{"formula": "Ni2Sc2Zr", "sg": "#12", "xc": "r2SCAN", "formation energy from the elements [eV atom⁻¹]": -0.4}
{"formula": "CuHg2Pd2", "sg": "#65", "xc": "r2SCAN", "formation energy from the elements [eV atom⁻¹]": -0.1}
{"formula": "I3OTa", "sg": "#11", "xc": "r²SCAN+rVV10", "formation energy from the elements [eV atom⁻¹]": -1.2}
{"formula": "Ba2HHg2Nd2", "sg": "#82", "xc": "r²SCAN+rVV10", "formation energy from the elements [eV atom⁻¹]": -0.5}
{"formula": "In3Rb3Rh9Sn8", "sg": "#187", "xc": "r²SCAN+rVV10", "formation energy from the elements [eV atom⁻¹]": -0.4}
{"formula": "ordered Ga0.75Al0.25N", "sg": "#36", "xc": "r²SCAN+rVV10", "formation energy from the elements [eV atom⁻¹]": -1.0}
{"formula": "Cr3Hf3In2Se16Tl4", "sg": "#3", "xc": "r2SCAN", "formation energy from the elements [eV atom⁻¹]": -0.9}
{"formula": "CsInF3", "sg": "Fm-3m", "xc": "r²SCAN+rVV10", "formation energy from the elements [eV atom⁻¹]": -2.8}
{"formula": "BiLiO3", "sg": "#12", "xc": "HSE06", "formation energy from the elements [eV atom⁻¹]": -1.2}
{"formula": "Ba6HfMg2MnMo2O18", "sg": "#139", "xc": "r²SCAN+U", "formation energy from the elements [eV atom⁻¹]": -2.9}
{"formula": "CoMg6O7", "sg": "#148", "xc": "HSE06", "formation energy from the elements [eV atom⁻¹]": -2.6}
{"formula": "CoScZr2", "sg": "#62", "xc": "r2SCAN", "formation energy from the elements [eV atom⁻¹]": -0.1}
{"formula": "P3SiTa3", "sg": "#44", "case": "nonmagnetic calculation", "xc": "r2SCAN", "formation energy from the elements [eV atom⁻¹]": -0.5}
{"formula": "chalcostibite-type CuSbSe2", "xc": "r2SCAN", "formation energy from the elements [eV atom⁻¹]": -0.3, "expt.": "formation enthalpy = -98.49 kJ/mol (powder, 298 K, EMF)"}
{"formula": "C3Ce4N", "sg": "#221", "xc": "r2SCAN", "formation energy from the elements [eV atom⁻¹]": -0.6}
{"formula": "Mg3In4Al3SnSbN12", "sg": "P1", "xc": "r2SCAN", "formation energy from the elements [eV atom⁻¹]": -0.6}
{"formula": "Ru2ScZr", "sg": "#225", "xc": "r2SCAN", "formation energy from the elements [eV atom⁻¹]": -0.7}
{"formula": "As16Ge8PbZn7", "sg": "#1", "xc": "HSE06", "formation energy from the elements [eV atom⁻¹]": -0.2}
{"formula": "Hf2ZrTa4N8", "sg": "P2/m", "xc": "PBEsol", "formation energy from the elements [eV atom⁻¹]": -1.5}
{"formula": "Pt2Sn", "sg": "#123", "xc": "r²SCAN+rVV10", "formation energy from the elements [eV atom⁻¹]": -0.2}
{"formula": "Au3B2Hg2Pt10", "sg": "#157", "xc": "LDA", "formation energy from the elements [eV atom⁻¹]": -0.1}
{"formula": "As10Fe17MoNi", "sg": "#3", "xc": "r2SCAN", "formation energy from the elements [eV atom⁻¹]": 0.0}
{"formula": "Cu2HgO4", "sg": "#88", "xc": "r2SCAN", "formation energy from the elements [eV atom⁻¹]": -0.6}
{"formula": "FNdO6Ta2", "sg": "#74", "xc": "r²SCAN+rVV10", "formation energy from the elements [eV atom⁻¹]": -3.4}
{"formula": "IrCu", "sg": "P63/mmc", "xc": "r2SCAN", "formation energy from the elements [eV atom⁻¹]": 0.0}
{"formula": "F6Li2V", "sg": "#12", "xc": "r2SCAN", "formation energy from the elements [eV atom⁻¹]": -3.2}
{"formula": "Al2In4O11Si3", "sg": "#18", "xc": "HSE06", "formation energy from the elements [eV atom⁻¹]": -2.2}
{"formula": "zinc-blende CdTe", "sg": "#216", "xc": "r2SCAN", "formation energy from the elements [eV atom⁻¹]": -0.6, "expt.": "formation enthalpy = -0.479 eV/atom (zincblende)"}
{"formula": "Al2Co5Ru3", "sg": "#123", "xc": "r2SCAN", "formation energy from the elements [eV atom⁻¹]": -0.2}
{"formula": "CaGeMnO5", "sg": "#15", "xc": "r²SCAN+U", "formation energy from the elements [eV atom⁻¹]": -2.3}
{"formula": "Sr4Ti2GeO10", "sg": "I4/mmm", "xc": "HSE06", "formation energy from the elements [eV atom⁻¹]": -2.9}
{"formula": "N7Sc7Sn", "sg": "#123", "xc": "PBEsol", "formation energy from the elements [eV atom⁻¹]": -1.9}